Simulation summary

* orthorhombic Pb2 Rh1 (Cmce): LDA DOS within ~0.4 eV of EF 0.513 states/eV per atom
* Rb2ZrI6 (Fm-3m): r2SCAN (remark: doubtful) electron band mass 1.17 m_0
* orthorhombic La1 Rh1 Sr1 (Cmcm): r2SCAN DOS within ~0.4 eV of EF 0.708 states/eV per atom
* cubic Sn1 Ti3 (Pm-3n): PBEsol heat of formation -0.35 eV per atom
* monoclinic Au1 Ca1 Cu1 Sn2 (P2/m), superlattice with 1/1 periodicity: optB88-vdW (remark: doubtful: it includes the strain energy of another functional's geometry) heat of formation -0.33 eV per atom
* monoclinic Li1 Na1 S4 Ti2 (P2/m), superlattice with 1/1 periodicity: BLYP DOS within ~0.4 eV of EF 0.559 states/eV per atom
* orthorhombic Hf3 N1 Sn1 (Cmcm): r2SCAN mass density 12.69 g cm⁻³, average nearest-neighbor distance ⟨dNN⟩ 2.387 angstrom, length of lattice vector a 3.358 angstrom, b 11.77 angstrom, cell length c 8.851 angstrom, average nearest-neighbor distance around Sn (CN = 8) 2.943 angstrom
* Co6NiPt (P4/mmm), 1 + 1 superlattice: EAM (force field) C44 100.3 GPa, isotropic Poisson ratio (VRH) 0.352, polycrystalline P-wave velocity 4.881 km s⁻¹, polycrystalline transverse sound velocity 2.330 km s⁻¹, Debye temperature ΘD from the average sound velocity 345.1 K
* BaSrZn4Bi4 (Pmmn), 2 + 2 superlattice: PBEsol heat of formation -0.35 eV per atom
* rhombohedral C1 P1 Y10 (R-3m), superlattice with 1/1 periodicity: r2SCAN heat of formation -0.36 eV per atom
* orthorhombic Cu2 S1 Sn1 Te2 (Imm2): LDA DOS within ~0.4 eV of EF 0.285 states/eV per atom
* Ir2TeSeF2 (P3m1), 1 + 1 superlattice: r²SCAN+D3(BJ) electron band mass 1.22 m_0
* monoclinic As2 Ba1 In4 P2 Sr3 (Cm), superlattice with 2/2 periodicity: HSE06 (remark: doubtful) DOS within ~0.4 eV of EF 0.187 states/eV per atom
* cubic Ca3 O1 Si1 (Pm-3m): MS1 mean atomic volume 21.3 Å3/atom [measured: Ca3 O1 Si1 (Pnma): volume = 20.98 Å³/atom (diffraction)]
* rhombohedral Cd3 Mg1 S2 Se2 (R3m), superlattice with 2/2 periodicity: PET-MAD-S 1.6 (machine-learned potential) C44 13.84 GPa, largest normal-mode wavenumber at the simulation cell's Brillouin-zone center 362.9 cm-1, isotropic Poisson ratio (VRH) 0.368, polycrystalline P-wave velocity 4.030 km s⁻¹, polycrystalline transverse sound velocity 1.840 km s⁻¹, Debye temperature ΘD from the average sound velocity 207.4 K
* Cs2MoBr6 (P-3m1): PET-OMat-S (machine-learned potential) heat of formation -1.30 eV per atom
* tetragonal Al1 Co2 Cu2 Ga1 Ru2 (P4mm), superlattice with 2/2 periodicity: HSE06 (remark: doubtful: the cell isn't fully relaxed) heat of formation -0.11 eV per atom
* tetragonal Ni1 Pd1 Si1 (P4/nmm): r²SCAN+rVV10 mean atomic volume 12.5 Å3/atom
* orthorhombic C4 Cu2 K1 Rb1 (Pmmm), superlattice with 2/2 periodicity: PBEsol electron band mass 0.40 m_0
* monoclinic Ag1 Au1 Hf1 Hg1 Li2 (Pc), superlattice with 2/2 periodicity: HSE06 mean atomic volume 18.1 Å3/atom
* BaSrMgZnN (Pmm2), 2 + 2 superlattice: r2SCAN heat of formation -0.34 eV per atom
* monoclinic Al1 In1 Sn3 Sr2 (Cm), superlattice with 1/1 periodicity: r2SCAN mean atomic volume 29.4 Å3/atom
* SrY2H8 (P4/mmm): PBEsol calculated VBM–CBM gap 0.00 eV
* orthorhombic In4 S1 Te1 (Amm2): HSE12s DOS within ~0.4 eV of EF 0.281 states/eV per atom